Calculated properties

With r2SCAN+D3, we obtain for cubic SrTiO3 in Pm-3m a bulk modulus of 194 GPa. Experiment gives SrTiO3 (Pm-3m) a bulk modulus of 174.1 GPa (adiabatic).

With DFT-r2SCAN, we obtain for ferberite (iron tungstate) (remark: in its own antiferromagnetic order) a magnetization M of 0.0 μB/atom.

With rev-vdW-DF2, we obtain for manganese tungstate (MnWO₄) in P2/c an E_f of -2.1 eV per atom. Experiment gives it a formation enthalpy of -1305 kJ/mol, or -2.254 eV/atom (monoclinic, 298 K).

With DFT-PBEsol, we obtain for CdCsInTe₃ in C2/c a unit cell dimension a of 12.548 Å, a b-axis length of 12.547 Å and a c-axis lattice parameter of 24.360 Å.

Calculations on In2Te3 in Imm2 (on the r2SCAN+rVV10 structure) with r2SCAN0 yield a calculated direct gap E_g^dir of 1.82 eV. When In2Te3 (F-43m) is measured, the smallest direct gap is 1.14 eV (298 K).

Calculations on Ni₃Sn₄ in C2/m with PBE+D3 yield a shear modulus (isotropic average) of 53.5 GPa, an aggregate Young's modulus of 138 GPa, a ν_iso of 0.289, an elastic stiffness constant C11 of 195 GPa, an elastic stiffness constant C12 of 72.0 GPa and an elastic stiffness constant C13 of 67.0 GPa. In the lab, Ni3Sn4 (C2/m) shows a shear modulus of 50 GPa (293 K, from Young's modulus and Poisson's ratio measured in compression), a Young's modulus of 133.3 GPa (monoclinic) and a Poisson's ratio of 0.33 (static compression test).

With r2SCAN+D4, we obtain for AlO(OH) in Pmn21 an E_f of -2.5 eV per atom. Measurements on AlO(OH) (boehmite, Cmcm) find a formation enthalpy of -987.4 kJ/mol (298 K).

Calculations on rocksalt lanthanum monosulfide in Fm3̄m with MACE-MPA-0 (a learned potential that was trained on PBE), at its own relaxed structure and not DFT's yield a cell volume per atom of 25 Å3/atom. When it is measured, the volume is 24.24 Å³/atom (diffraction).

Calculations on BiErO₉W₂ in Pnma with DFT-r2SCAN yield a cell volume per atom of 14 Å3/atom. In the lab, BiErO9W2 (Pnma) shows a volume of 13.79 Å³/atom (293 K, diffraction).

Calculations on AgLaSb₂ in P4/nmm with r2SCAN+rVV10 yield an E_f of -0.9 eV per atom.

Calculations on tetragonal triuranium silicide with RPBE yield an E_f of -0.3 eV per atom. When it is measured, the formation enthalpy is -22 kcal/mol, or -0.239 eV/atom (298 K).

With HSE06+D3, we obtain for BiErPd in F4̄3m a shear modulus (isotropic average) of 50.7 GPa, an aggregate Young's modulus of 131 GPa, a ν_iso of 0.289, an elastic stiffness constant C11 of 165 GPa, an elastic stiffness constant C12 of 72.5 GPa and an elastic stiffness constant C13 of 72.5 GPa. Experiment gives BiErPd (F-43m) a Young's modulus of 110 GPa (half-Heusler, polycrystal, spark plasma sintered, PEM).

Calculations on pyrophanite (manganese titanate) in R3̄ with PBEsol, harmonic, on the crystal relaxed again in that yield a highest Γ phonon frequency (with NAC) of 654 1/cm.

With DFT-PBEsol, we obtain for A15 Cr3Ga in Pm-3n an E_f of -0.1 eV per atom. In the lab, Cr3Ga (Pm-3n) shows a formation enthalpy of -47.2 kJ/mol (powder, 298 K, direct synthesis calorimetry).

Calculations on D8₈ Mn₅Si₃ with BEEF-vdW yield a local spin moment on Mn of 2.86 μB. Experiment gives it an ordered moment of 2.3 μB (for Mn, the largest of the sites' moments).

With vdW-DF2, we obtain for GdFeO3 in Pnma a local spin moment on Gd of 6.80 μB and a local spin moment on Fe of 2.43 μB.

Calculations on pyrite-type silicon diphosphide in Pa3̄ with r2SCAN+D4 yield a calculated bandgap of 0.0 eV. Measurements on SiP2 (phase not stated) find a band gap of 2.0 eV.

With revPBE, we obtain for kotoite (magnesium orthoborate) an E_f of -2.5 eV per atom.

With r2SCAN0, we obtain for zinc telluride (ZnTe) a cell volume per atom of 28 Å3/atom. In the lab, ZnTe (F-43m) shows a volume of 28.08 Å³/atom (diffraction).

Calculations on monoclinic copper(II) fluoride with SCAN yield a calculated bandgap of 1.8 eV.

With HSEsol, we obtain for rocksalt europium selenide a calculated bandgap of 0.6 eV. Experimentally, it has a band gap of 1.8 eV (NaCl structure, 4f7 to 4f6(5d6s) gap).

Calculations on zirconium dodecaboride (ZrB₁₂) in Fm3̄m with DFT-r2SCAN yield a bulk modulus of 239 GPa. As measured, it has a bulk modulus of 234 GPa (from elastic constants measured at low temperature).

Calculations on brownmillerite dicalcium ferrite with RPBE yield a unit cell dimension a of 5.547 Å, a b-axis length of 15.003 Å and a c-axis lattice parameter of 5.645 Å. In experiments on it, a = 5.39, b = 14.68, c = 5.64 Å (diffraction, on the paper's own axes).

Calculations on Ba₅Nb₄O₁₅ in P3̄m1 with PBE+D3 yield a unit cell dimension a of 5.806 Å and a c-axis lattice parameter of 11.801 Å. Experiment gives it a = 5.795, c = 11.788 Å (293 K, powder X-ray diffraction).

With DFT-HSE06, we obtain for Cs2AgBiCl6 double perovskite in Fm-3m (on the r2SCAN+rVV10 structure) a calculated bandgap of 2.8 eV. Measurements on it find a band gap of 2.77 eV (cubic double perovskite, powder, optical absorption).

With revPBE+D3, we obtain for LuAu2 in I4/mmm a unit cell dimension a of 3.605 Å and a c-axis lattice parameter of 8.879 Å. When LuAu2 (I4/mmm) is measured, a = 3.623, c = 8.875 Å (MoSi2 type).

With DFT-PBEsol, we obtain for Ca4GdO(BO3)3 in Cm (remark: on the crystal relaxed again in that) a high-frequency relative permittivity of 3.31.

Calculations on B2 AlSc with DFT-PBE yield an E_f of -0.5 eV per atom.

Calculations on AlCNb₂ MAX phase in P6₃/mmc with optB86b-vdW yield a shear modulus (isotropic average) of 117 GPa, an aggregate Young's modulus of 289 GPa, a ν_iso of 0.233, an elastic stiffness constant C11 of 320 GPa, an elastic stiffness constant C12 of 97.1 GPa and an elastic stiffness constant C13 of 123 GPa. In experiments on AlCNb2 (P63/mmc), the shear modulus is 117 GPa (polycrystal, ultrasonic speeds of sound), the Young's modulus is 294 GPa (polycrystal) and the Poisson's ratio is 0.21 (polycrystal, ultrasonic speeds of sound).

With MS2, we obtain for orthorhombic dicalcium germanide an E_f of -0.6 eV per atom.

With HSE06+D3, we obtain for EuPO4 in P21/c a magnetization M of 1.0 μB/atom.

With DFT-r2SCAN, we obtain for beta-gallium oxide a calculated bandgap of 3.0 eV. Experimentally, it has a band gap of 4.7 eV (β).